First-principles data

Q: What does DFT (PBEsol) give for BaSi (barium monosilicide) [Cmcm, no. 63] (axes c < a < b)?
A: The lattice constant a is 4.945 angstrom, the lattice parameter b is 11.936 angstrom and the c-axis length is 4.072 angstrom.
Measurements on BaSi (Cmcm) find a = 5.028, b = 11.929, c = 4.131 Å (diffraction, on the paper's own axes).

Task: estimate the HSE06 hybrid DFT result for w-AlN with 6.25% Zr and 2.08% compensating vacancies on the cation sublattice (stress-free, one quasi-random Al44Zr3N48 cell) (remark: not checked against measurements).
Answer: a 3.150 angstrom and unit-cell parameter c 4.950 angstrom